Calculated properties

When zinc-blende BP (uniaxial strain ∥ [111]: -0.75%) is calculated with GFN1-xTB (tight binding), the volume is 11.9 Å³ per atom. Experimentally, unstrained BP (F-43m) has a volume of 11.77 Å³/atom (diffraction).
We ran DFT-r2SCAN on CoZrP (F-43m) and found that its volume is 15.2 Å³ per atom.
When rutile GeO2 (P42/mnm) (started as rutile) is calculated with MACE-MPA-0 (machine-learned potential), the volume is 9.7 Å³ per atom. When it is measured, the volume is 9.21 Å³/atom (diffraction).
When corundum-type Ga2O3 (at p = 3 GPa) is calculated with GFN1-xTB (tight binding), the volume is 10.2 Å³ per atom. When Ga2O3 (C2/m) at ambient pressure is measured, the volume is 10.44 Å³/atom (273 K, diffraction).